DFT results

Within HSE06, tetragonal ordered Sc<sub>0.5</sub>In<sub>0.5</sub>N (110) (P4/mmm) (4.6 Å film) is found to have a calculated smallest direct gap of 1.403 eV.
Within PBE+D3, PbFCl-type LaOCl is found to have a calculated smallest direct gap of 4.085 eV.
Within r²SCAN, hexagonal TiO<sub>2</sub> (P6<sub>2</sub>22) is found to have a calculated smallest direct gap of 3.960 eV. As measured, TiO2 (anatase, I41/amd) has a smallest direct gap of 3.5 eV.
monoclinic ordered Hf<sub>0.75</sub>Ti<sub>0.25</sub>S<sub>2</sub> (P2/m) was studied in rev-vdW-DF2, where its calculated smallest direct gap equals 0.696 eV.
alpha-cristobalite SiO2 (P41212) was studied in HSE06@PBE, where its calculated smallest direct gap equals 7.373 eV. Experimentally, SiO2 (P42/mnm) has an optical gap of 8.75 eV (single crystal, 290 K, optical absorption threshold).
A sheet of orthorhombic GeS (Pnma) (1 layer) was studied in HSE06@PBE, where its calculated smallest direct gap equals 2.497 eV. Experiment gives bulk GeS (Pnma) a smallest direct gap of 1.6 eV (single crystal, room-temperature absorption).
Within PBE, the (100) surface of R-Nb2O5 (C2/m) (19.4 Å film) is found to have a calculated smallest direct gap of 1.959 eV. Experimentally, bulk Nb2O5 (orthorhombic, Pbam) has a band gap of 3.5 eV.
Within PBEsol, monoclinic MgLa<sub>2</sub>TiO<sub>6</sub> (010) (P2<sub>1</sub>/c) (11.1 Å film) is found to have a calculated smallest direct gap of 3.025 eV.
hexagonal CsMgCl<sub>3</sub> (10-10) (P6<sub>3</sub>/mmc) (18.7 Å film) was studied in LDA, where its calculated smallest direct gap equals 5.474 eV. In the lab, bulk CsMgCl3 (P63/mmc) shows a band gap of 8.5 eV.
Within HSE06, t-ZrO<sub>2</sub> (101) (5.9 Å film) is found to have a calculated smallest direct gap of 5.558 eV. As measured, ZrO2 (tetragonal, P42/nmc) has a smallest direct gap of 5.87 eV (film, nanostructure, 5 nm layers in Al2O3 nanolaminate, Al2O3 absorption subtracted, optical transmission and reflection).
Within PBE0@PBE, a two-dimensional structure of rhombohedral BiInSe<sub>3</sub> (R3m) (1 layer) is found to have a calculated smallest direct gap of 2.683 eV.
Within HSE06, orthorhombic ordered Hf<sub>0.5</sub>Ti<sub>0.5</sub>O<sub>2</sub> (010) (P2<sub>1</sub>2<sub>1</sub>2) (10.1 Å film) is found to have a calculated smallest direct gap of 4.475 eV.
Within r²SCAN, rocksalt AgCl (Fm-3m) is found to have a calculated smallest direct gap of 3.535 eV. When AgCl (Fm-3m) is measured, the smallest direct gap is 5.15 eV.
Within GLLB-SC, a sheet of Zr2TiS3Se3 (R3) (2 layers) is found to have a calculated smallest direct gap of 1.240 eV.
rocksalt RbCl (001) (13.4 Å film) was studied in HSE06@PBE, where its calculated smallest direct gap equals 6.014 eV. Experiment gives bulk RbCl (rock salt, Fm-3m) a band gap of 8.5 eV (mostly low-temperature values).
orthorhombic ordered Si<sub>0.5</sub>Ge<sub>0.5</sub> (100) (Pmma) (9.9 Å film, hydrogen-capped) was studied in HSE06@PBE, where its calculated smallest direct gap equals 1.735 eV.